DFT results

r2SCAN gives CuCaSrP2 (Cmc2_1) an energy of formation of -0.97 eV/atom. rMS-RPBEl gives Co2HfP2 (P-3m1) an energy of formation of -0.82 eV/atom. r2SCAN gives W5Se8 (C2/m) an energy of formation of -0.31 eV/atom. LDA predicts that SnCdO3 (R32) (remark: doubtful: it includes the strain energy of another functional's geometry) has an energy of formation of -1.69 eV/atom. Measurements on Fe3(CO)12 (P21/c) find a formation enthalpy of -1849 kJ/mol (298 K, high-temperature microcalorimetry). LDA predicts that FeC4O4 (Ibam) (remark: doubtful: it includes the strain energy of another functional's geometry) has an energy of formation of -0.73 eV/atom. LDA predicts that GaAlSe2 (I4/mcm) has an energy of formation of -0.59 eV/atom. mBEEF gives In3Ga5As7Sb (Pm) (remark: doubtful: it includes the strain energy of another functional's geometry) an energy of formation of -0.31 eV/atom. r2SCAN gives Ga3Se2 (R-3m) an energy of formation of -0.32 eV/atom. PET-MAD-S 1.6 (machine-learned potential) gives InSc4YN6 (P2/m) an energy of formation of -1.78 eV/atom. PBEsol predicts that NpAs2 (P4/nmm) has an energy of formation of -0.46 eV/atom. SG4 predicts that Pt7ZrCa2P3 (I-4m2) has an energy of formation of -1.03 eV/atom. r2SCAN predicts that TaW7 (Immm) has an energy of formation of -0.05 eV/atom. MS0 gives Al2InNAsP (Pm) (remark: doubtful: it includes the strain energy of another functional's geometry) an energy of formation of -0.48 eV/atom. PET-OMat-S (machine-learned potential) predicts that BiAlSe (Pnma) has an energy of formation of -0.42 eV/atom. r2SCAN gives Mn4MgSe2Te3 (I-4m2) (spins ferromagnetic) an energy of formation of -0.78 eV/atom. PET-OMat-S (machine-learned potential) gives Li2MgSiS4 (I-42m) an energy of formation of -1.17 eV/atom. r2SCAN predicts that La5ScSb6 (C2/m) has an energy of formation of -1.43 eV/atom. r2SCAN predicts that GaIn3Y4O12 (P-1) has an energy of formation of -2.90 eV/atom. r2SCAN predicts that Au2Ni (C2/m) (remark: doubtful) has an energy of formation of 0.08 eV/atom. MACE-MPA-0+D3(BJ) (machine-learned potential) predicts that Sn6H12N3OP (R3m) has an energy of formation of 0.14 eV/atom. LDA predicts that ZrAl2SrO6 (R32) has an energy of formation of -3.47 eV/atom. r2SCAN+rVV10 gives Ni12PdFe3 (P4/mmm) an energy of formation of -0.09 eV/atom. BEEF-vdW predicts that Hf2Te (Cmcm) (remark: doubtful: it includes the strain energy of another functional's geometry) has an energy of formation of -0.24 eV/atom. HSE06 predicts that Fe5Te4 (I4/m) (remark: doubtful: it includes the strain energy of another functional's geometry) has an energy of formation of -0.10 eV/atom.